DFT results

alpha-AgSbS2 in C2/c / PET-OMat-S (machine-learned potential) / average volume per atom: 25 Å³ per atom; vs experimental value: volume 23.17 Å³/atom (diffraction)
cadmium indium sulfide in R3m, no. 160 / LDA / average volume per atom: 24 Å³ per atom; vs experimental value: CdIn2S4 (Fd-3m): volume 22.48 Å³/atom (diffraction)
V3Re4Si in Pmmm, no. 47, lattice fixed to that of V3Mn4Si / LDA / N(E) within ~0.2 eV of E_F: 0.545 states/eV per atom
Pb2CaB6O12 in R-3, -2.25% biaxial strain in the (0001) plane / rev-vdW-DF2 / average volume per atom: 12 Å³ per atom
paraelectric lithium niobate / PBEsol / elastic stiffness c33: 267.9 GPa / elastic stiffness c44: 101.3 GPa / Poisson's ratio (Voigt–Reuss–Hill average): 0.242 / v_L (polycrystal): 7.755 km/s / transverse sound velocity v_t of the polycrystalline aggregate: 4.525 km/s / θ_D from the mean sound velocity: 680.6 K; vs experimental value: LiNbO3 (R3c): Poisson's ratio 0.25, longitudinal speed of sound 6570 m/s, or 6.57 km/s, Debye temperature 560 K (calorimetric, approximate; same value from elastic constants); LiNbO3 (trigonal, R3c): transverse speed of sound 3.777 km/s (single crystal, 293 K, Hill average of single-crystal constants, adiabatic, resonance)
Sc2HfPd in P4/mmm, no. 123 / vdW-DF-cx / bulk modulus K: 99 GPa
Cs2UO2Cl4 in C2/m, +1.5% biaxial strain in the (010) plane / PBEsol / strain energy E_s: 0.972 meV per atom / average in-plane stress (tensile positive): 0.357 GPa
lithium tetrachlorogallate in I-4, no. 82, under 0.5 GPa / TASK / calculated smallest direct gap: 6.746 eV